Computed values

CaPbB4C4 (I422, tetragonal), Ca_Pb⁰ defect, 40-atom cell by HSEsol => calculated largest E<sub>g</sub> near the Fermi energy 0.865 eV, calculated occupied-unoccupied gap 0.865 eV
zinc-blende SnC by DFT-HSE06 => calculated largest E<sub>g</sub> near the Fermi energy 1.443 eV, calculated occupied-unoccupied gap 1.443 eV
KReO4 (C2/c), neutral O vacancy, 24-atom cell by DFT-PBEsol => calculated largest E<sub>g</sub> near the Fermi energy 1.977 eV, calculated occupied-unoccupied gap 1.881 eV
HfTiSi2O8 (I-4m2) by DFT-PBE => calculated largest E<sub>g</sub> near the Fermi energy 2.509 eV, calculated occupied-unoccupied gap 2.509 eV
cubic TiO<sub>2</sub> (Fd-3m, cubic) by DFT-PBEsol => calculated largest E<sub>g</sub> near the Fermi energy 3.240 eV, calculated occupied-unoccupied gap 3.240 eV; vs experiment: TiO2 (phase not stated): band gap = 3.2 eV (bulk)
GeTiO4 (Cmmm), V substituting for Ti, 1 in 4 by DFT-HSE06 (remark: doubtful) => calculated largest E<sub>g</sub> near the Fermi energy 2.754 eV
trigonal Pb<sub>2</sub>SnS<sub>2</sub>Te (P3m1, trigonal) by vdW-DF-cx => calculated largest E<sub>g</sub> near the Fermi energy 0.454 eV, calculated occupied-unoccupied gap 0.454 eV
monoclinic CdMnTi<sub>2</sub>O<sub>6</sub> (Pc, monoclinic), substitutional gallium impurity at the cadmium site, 1 in 4 by DFT (LDA) (remark: not the ground state; doubtful: the moment doesn't fit the electron count, so bands are partly filled on this k-mesh) => calculated largest E<sub>g</sub> near the Fermi energy 0.747 eV, calculated occupied-unoccupied gap 0.000 eV
Al2CS (R3m), neutral O interstitial, 28-atom cell by HSE06@PBE => calculated largest E<sub>g</sub> near the Fermi energy 1.861 eV, calculated occupied-unoccupied gap 1.861 eV
Sc2InN3 (I4/mmm), neutral In vacancy, 30-atom cell by DFT-r2SCAN (remark: doubtful: the moment doesn't fit the electron count, so bands are partly filled on this k-mesh) => calculated largest E<sub>g</sub> near the Fermi energy 0.646 eV, calculated occupied-unoccupied gap 0.000 eV
cubic ordered GaAs<sub>0.75</sub>P<sub>0.25</sub> (P-43m, cubic), neutral arsenic-on-phosphorus antisite defect, 32-atom cell by HSEsol => calculated largest E<sub>g</sub> near the Fermi energy 1.241 eV, calculated occupied-unoccupied gap 1.241 eV; vs experiment: GaAs0.75P0.25 (alloy, F-43m): band gap = 1.72 eV (film, photoluminescence)
rhombohedral CrF<sub>3</sub> (R-3c, rhombohedral), substitutional zinc impurity at the chromium site, 12.5% Zn by DFT-PBEsol => calculated largest E<sub>g</sub> near the Fermi energy 1.007 eV, calculated occupied-unoccupied gap 0.000 eV